GeO2 [P2_1/c, No. 14] was studied in PET-OMat-S+D3(BJ) (machine-learned potential), where its volume per atom equals 15 A^3/atom. In experiments on GeO2 (P42/mnm), the volume is 9.26 Å³/atom (diffraction).
ruthenium oxide (RuO2) [Pa-3, No. 205] was studied in vdW-DF, where its volume per atom equals 10 A^3/atom. As measured, RuO2 (P42/mnm) has a volume of 10.46 Å³/atom (diffraction).
Ge2Si3C3 [Pm, No. 6] was studied in rVV10, where its volume per atom equals 14 A^3/atom.
Within GGA-PBEsol, Sn3Se4 [Pbam] is found to have a volume per atom of 28 A^3/atom.
GaAlPSb [Pmc2_1, No. 26] was studied in r²SCAN, where its volume per atom equals 24 A^3/atom.
GaAl3N3As [P3m1, No. 156] was studied in r²SCAN, where its volume per atom equals 13 A^3/atom.
Within optB88-vdW, francium magnesium zinc iodide (Fr2MgZnI6) [P-3m1, No. 164] is found to have a volume per atom of 40 A^3/atom.
BaMgPt2Zn [I-4m2] was studied in HSE, where its volume per atom equals 22 A^3/atom.
Within rSCAN, Mo [Fd-3m, No. 227] is found to have a volume per atom of 16 A^3/atom. Experiment gives Mo (Im-3m) a volume of 15.58 Å³/atom (diffraction).
Within PET-MAD-S 1.6 (machine-learned potential), Cs2SiCl6 [Fm-3m] is found to have a volume per atom of 30 A^3/atom.
R-Nb2O5 [C2/m, No. 12] was studied in r2SCAN+D3(BJ)-ATM, where its volume per atom equals 14 A^3/atom. Measurements on it find a volume of 14.64 Å³/atom (diffraction).
Within GGA-PBEsol, the Cu-Ag-Zn-In compound CuAgZnIn [F-43m, No. 216] is found to have a volume per atom of 16 A^3/atom.
the Pd-Ni-Sn compound PdNiSn4 [P4/mmm, No. 123] (pressurized to 2 GPa) was studied in GGA-PBEsol, where its volume per atom equals 21 A^3/atom.
Within PET-OMat-S (machine-learned potential), Ca4Si2SeS7 [Pm, No. 6] is found to have a volume per atom of 24 A^3/atom.
Within vdW-DF3-opt1, In2Al2AsP3 [P3m1] is found to have a volume per atom of 24 A^3/atom.
Sr2Mg2CdAgSn4 [C222, No. 21] was studied in LDA, where its volume per atom equals 26 A^3/atom.
ordered HgSe0.125Te0.875 [P-4m2, No. 115] was studied in PET-OMat-S (machine-learned potential), where its volume per atom equals 36 A^3/atom.
Within r²SCAN, YAgSe2 [P2/m] is found to have a volume per atom of 26 A^3/atom.
Within rigid-ion Morse (force field), calcium tin oxide (Ca2Sn3O8) [C2/m, No. 12] (+1% strain applied along the [010] axis) is found to have a volume per atom of 14 A^3/atom.
TaPt [Pmma] (-2% uniaxial strain along [001]) was studied in MACE-MPA-0 (machine-learned potential), where its volume per atom equals 16 A^3/atom.
Na3Cu2AuC6 [C2/m] was studied in HSE, where its volume per atom equals 18 A^3/atom.
Within LDA, titanium tantalum selenide (TiTaSe) [P4/nmm, No. 129] is found to have a volume per atom of 18 A^3/atom.
wurtzite CdO [P6_3mc, No. 186] was studied in r²SCAN, where its volume per atom equals 16 A^3/atom. Experiment gives CdO (Fm-3m) a volume of 12.95 Å³/atom (diffraction).
CdAs2 [I4122] (-4.5% biaxial strain in the (110) plane) was studied in BLYP+D3(BJ)-ATM, where its volume per atom equals 24 A^3/atom.
B5N4Sb [I-4] was studied in PET-OMAD-S (machine-learned potential), where its volume per atom equals 8 A^3/atom.
Within r2SCAN+D3(BJ), P2S3 [Pnma, No. 62] is found to have a volume per atom of 20 A^3/atom.
Within r²SCAN, wolframite-type ScTaO4 [P2/c] (+0.75% biaxial strain in the (010) plane) is found to have a volume per atom of 12 A^3/atom.
Li2Ga2SeTe3 [C2, No. 5] was studied in vdW-DF-cx, where its volume per atom equals 29 A^3/atom.
Within SevenNet-l3i5 (machine-learned potential), Si7C [P-4m2, No. 115] (pressurized to 10 GPa) (remark: doubtful: it relaxed to a cell whose proportions differ from the given one's by over 8%) is found to have a volume per atom of 16 A^3/atom.
Within SOGGA, cesium silver telluride (Cs3AgTe) [P6_3/m, No. 176] is found to have a volume per atom of 46 A^3/atom.
Within PET-OMat-S (machine-learned potential), the Ta-Ni-Pt compound Ta6NiPt3 [Amm2, No. 38] ((100) biaxial strain, ε = -0.75%) is found to have a volume per atom of 17 A^3/atom.
Within Stillinger-Weber (force field), Hg3Se2S [Cm, No. 8] is found to have a volume per atom of 27 A^3/atom.